According to HSE06, a neutral Zn vacancy in Mg3CdZn2O6 (space group C222) (48-atom cell) has a calculated widest gap near the Fermi level of 2.020 eV, a calculated gap between filled and empty levels of 0.509 eV, a net spin moment of the cell of 2 μB and a largest spin moment on one atom of 0.614 μB. At the TASK level, KLiCu2Br4 (space group I222, no. 23) shows a calculated widest gap near the Fermi level of 3.064 eV and a calculated gap between filled and empty levels of 3.064 eV. According to HSE03, Au substituting for Nb (AuNb) (site 1 of 2) in β-BiNbO4 (1 out of 4) (remark: doubtful) has a calculated widest gap near the Fermi level of 1.761 eV. In experiments on undoped BiNbO4 (P-1), the band gap is 3.36 eV (powder, diffuse reflectance). According to HSE06, a neutral missing O atom (VO) (next to 3 In and 1 Zn) in CdZnIn4O8 (space group C2/m, no. 12) (calculated in a cell of 28 atoms) has a calculated widest gap near the Fermi level of 1.065 eV and a calculated gap between filled and empty levels of 1.065 eV. At the DD-RSH-CAM level, a neutral C vacancy (site 2 of 2) in Si5C3 (space group I-42m) (40-atom cell) shows a calculated widest gap near the Fermi level of 0.717 eV and a calculated gap between filled and empty levels of 0.717 eV. At the HISS level, La2Y2Sc2O9 (space group Cm, no. 8) shows a calculated widest gap near the Fermi level of 6.193 eV and a calculated gap between filled and empty levels of 6.193 eV. At the DSH level, Mg3CdSn2O8 (space group C2/m, no. 12) shows a calculated widest gap near the Fermi level of 4.640 eV and a calculated gap between filled and empty levels of 4.640 eV. According to HSE06, Ga5AlAs5Sb (space group Cm) has a calculated widest gap near the Fermi level of 1.275 eV and a calculated gap between filled and empty levels of 1.275 eV. At the r2SCAN level, Cd substituting for Na (CdNa) (5-fold site) in Na2MnP2O7 (space group P-1, no. 2) (1 out of 8) (remark: doubtful) shows a calculated widest gap near the Fermi level of 1.282 eV. According to GW (G0W0@r2SCAN), a neutral Se-on-Te antisite (site 1 of 3) in SnGe3SeTe3 (space group Pm) (32-atom cell) has a calculated widest gap near the Fermi level of 0.459 eV and a calculated gap between filled and empty levels of 0.459 eV. At the GW (G0W0@r2SCAN) level, Pt substituting for Cd (PtCd) in Cd2SnO4 (space group Pbam, no. 55) (1 out of 8) shows a calculated widest gap near the Fermi level of 1.335 eV and a calculated gap between filled and empty levels of 1.335 eV. According to BEEF-vdW, B substituting for C (BC) in Si7C (space group I-42m, no. 121) (1 out of 8) has a calculated widest gap near the Fermi level of 0.527 eV and a calculated gap between filled and empty levels of 0.000 eV. At the HSE06 level, La substituting for V in scheelite-type ScVO4 (space group I41/a) (1 in 8) shows a calculated widest gap near the Fermi level of 2.496 eV, a calculated gap between filled and empty levels of 0.000 eV, a net spin moment of the cell of 2 μB and a largest spin moment on one atom of 0.320 μB. As measured, undoped ScVO4 (I41/amd) has an optical gap of 3.49 eV (77 K, lowest band of the luminescence excitation spectrum). According to rev-vdW-DF2, Hf substituting for Sb in CdSb2Se4 (space group C2/m) (1 in 12) has a calculated widest gap near the Fermi level of 0.476 eV and a calculated gap between filled and empty levels of 0.000 eV. According to PBEsol, BaThP2O8 (space group C2/c) has a calculated widest gap near the Fermi level of 5.331 eV and a calculated gap between filled and empty levels of 5.331 eV. According to r2SCAN, Br substituting for C (BrC) in 3C-SiC (space group F-43m, no. 216) (12.5% Br doping) has a calculated widest gap near the Fermi level of 1.417 eV and a calculated gap between filled and empty levels of 0.000 eV. Experiment gives undoped SiC (cubic, F-43m) a band gap of 2.39 eV (300 K). According to DD-RSH-CAM+SOC, Sn substituting for Si (SnSi) (site 1 of 2) in Ge3Si2 (space group I-4m2, no. 119) (1 out of 20) has a calculated widest gap near the Fermi level of 0.778 eV and a calculated gap between filled and empty levels of 0.778 eV. Measurements on Si0.4Ge0.6 (alloy, amorphous) find an optical gap of 1.41 eV (film, hydrogenated alloy). According to MS0, neutral S on the Pd site (SPd) in PdSnS (space group Pca21, no. 29) (calculated in a cell of 24 atoms) has a calculated widest gap near the Fermi level of 0.284 eV and a calculated gap between filled and empty levels of 0.284 eV. At the HSE06 level, F substituting for S (FS) (next to 3 Cr) in SrCuCrS3 (space group P21/m, no. 11) (16.7% F doping) shows a calculated widest gap near the Fermi level of 0.913 eV, a calculated gap between filled and empty levels of 0.913 eV, a net spin moment of the cell of 7 μB and a largest spin moment on one atom of 3.483 μB. According to HSE06, Sr3Lu4O9 (space group R3, no. 146) has a calculated widest gap near the Fermi level of 4.986 eV and a calculated gap between filled and empty levels of 4.986 eV. At the PBEsol level, InAl3P3Sb (space group R3m, no. 160) shows a calculated widest gap near the Fermi level of 0.390 eV and a calculated gap between filled and empty levels of 0.390 eV. According to DSH, Cd substituting for vanadium (Cd_V) in monazite-type LaVO4 (1 out of 4) has a calculated widest gap near the Fermi level of 4.405 eV, a calculated gap between filled and empty levels of 4.405 eV, a net spin moment of the cell of 3 μB and a largest spin moment on one atom of 1.099 μB. Experimentally, undoped LaVO4 (monoclinic monazite, P21/c) has a band gap of 3.5 eV (powder). At the PBEsol level, LaCN2F (space group Cmcm) shows a calculated widest gap near the Fermi level of 2.586 eV and a calculated gap between filled and empty levels of 2.586 eV. At the r2SCAN+D3(BJ) level, a neutral missing Ba atom (VBa) (site 2 of 2) in Ba3HfTi2O9 (space group P-3m1, no. 164) (calculated in a cell of 30 atoms) shows a calculated widest gap near the Fermi level of 2.551 eV and a calculated gap between filled and empty levels of 0.000 eV.